LaNiO₂ (P4/mmm) was studied in MN15-L, where its density of states within about 0.2 eV of the Fermi energy equals 0.161 states/eV per atom, its average Fermi velocity equals 4.956 10⁵ m/s, its spin polarisation in the vicinity of the Fermi level equals -35.95 % and its maximum local spin moment equals 1.094 μ_B. cesium hexachlororuthenate(IV) (Fm3̄m) was studied in LDA, where its calculated electronic band gap equals 0.0 eV. Ba₂Ca₂Au₄AsP₃ (Cm) was studied in GGA-PBEsol, where its modulus of rigidity (Hill average) equals 37.90 GPa, its modulus of elasticity (Hill average) equals 96.31 GPa, its maximum zone-centre phonon frequency ω_max of the modelled cell equals 296.0 cm^-1, its ΔH_mix relative to BaCaAu₂As₂ (P3̄m1) and BaCaAu₂P₂ (P3̄m1) equals 2.246 meV atom⁻¹, its isotropic Poisson ratio (VRH) equals 0.271 and its speed of sound (longitudinal, polycrystalline) equals 3.891 km s⁻¹. TiGaSi (Cmcm) (at 3 GPa) was studied in HISS, where its average volume per atom equals 14 Å3/atom. Within LDA, Cd3MgSe3Te (P3m1) is found to have an average volume per atom of 28 Å3/atom. AlIr₂Sn₂ (P3̄m1) was studied in HSE, where its elastic stiffness c33 equals 256.2 GPa, its elastic stiffness c44 equals 74.43 GPa, its isotropic Poisson ratio (VRH) equals 0.350, its speed of sound (longitudinal, polycrystalline) equals 4.489 km s⁻¹, its isotropic aggregate VS equals 2.155 km s⁻¹ and its Debye temperature derived from elastic moduli equals 275.6 K. Al₂BAs₃ (Imm2) ((100)-plane biaxial strain: +0.5%) was studied in GGA-PBEsol, where its calculated minimum direct band gap equals 0.894 eV. β-ZrSi (Cmcm) (+2.4% uniaxial strain along [010]) was studied in HSE, where its lowest optical-branch frequency at the BZ center (negative for an imaginary mode) equals 158.3 cm^-1. Within PBEsol+SOC, CsH2N (Cm) (+2% biaxial strain in the (100) plane, other dimensions held) is found to have a calculated minimum direct band gap of 1.816 eV. W₂RuPt (Pmmm) was studied in r2SCAN+rVV10, where its average volume per atom equals 15 Å3/atom. Ir₂Co₄AlGa₅ (I4/mmm) was studied in PBEsol+SOC, where its density of states within about 0.4 eV of the Fermi energy equals 0.472 states/eV per atom, its maximum local spin moment equals 0.266 μ_B and its highest atom-resolved orbital moment mL in absolute value equals 0.017 μ_B. Within MS-PBEl, Cd₃Ga₃Te₂SeI₃ (P31m) is found to have a conduction-band effective mass of 0.14 mₑ. Within RPA@r2SCAN, Rh₂CuGe (Fm3̄m) is found to have a formation energy of -0.4 eV per atom. Within HSE, YSc₃S₈ (P1) is found to have a calculated electronic band gap of 2.4 eV. Ba₂Zn₂Sb₂O (P6₃/mmc) was studied in GGA-PBEsol (remark: without LO-TO splitting), where its top zone-centre optical mode equals 497 cm^-1. HfPt₂S₂Se₄ (C2/m) was studied in rVV10 (remark: doubtful), where its conduction-band effective mass equals 0.64 mₑ. Within SCAN+rVV10, Ba₂NaAuO₄ (P4/mmm) (remark: doubtful: it includes the strain energy of another functional's geometry) is found to have a formation energy of -2.1 eV per atom. Within LDA, W₂PtIr (Amm2) is found to have a density of states within about 0.2 eV of the Fermi energy of 0.756 states/eV per atom. Mn₃Co₄Pb (I4/mmm) was studied in HSE, where its calculated electronic band gap equals 0.0 eV. Within r²SCAN, CaO₃ (Aea2) ((001)-plane biaxial strain: +1%) is found to have an a of 5.713 Å, a b-axis lattice constant of 6.141 Å, a c-axis lattice parameter of 5.553 Å, a crystal density of 3.003 g/cm³, an average nearest-neighbor distance of 1.681 Å and a shortest Ca–neighbor distance in the first coordination shell of 2.382 Å. KNa₃S₂ (P4̄m2) was studied in PET-OMat-S (machine-learned potential), where its average volume per atom equals 27 Å3/atom. Within SCAN, NaSbSe3 (C2/m) (remark: doubtful: it includes the strain energy of another functional's geometry) is found to have a formation energy of -0.4 eV per atom. Within HSE, AuIn₂ (Fm3̄m) (+1.6% uniaxial deformation along [111], cell otherwise fixed) is found to have a calculated electronic band gap of 0.0 eV. Experimentally, unstrained AuIn2 (Fm-3m) has a band gap of 0 eV (a metal, no gap). Within PBEsol+D3(BJ), montroydite (mercuric oxide) (Pnma) ((001)-plane biaxial strain: -2%) (remark: doubtful: it relaxed to a cell whose proportions differ from the given one's by over 8%) is found to have a calculated electronic band gap of 0.0 eV. As measured, unstrained HgO (Pnma) has a band gap of 2.19 eV (photoconductivity).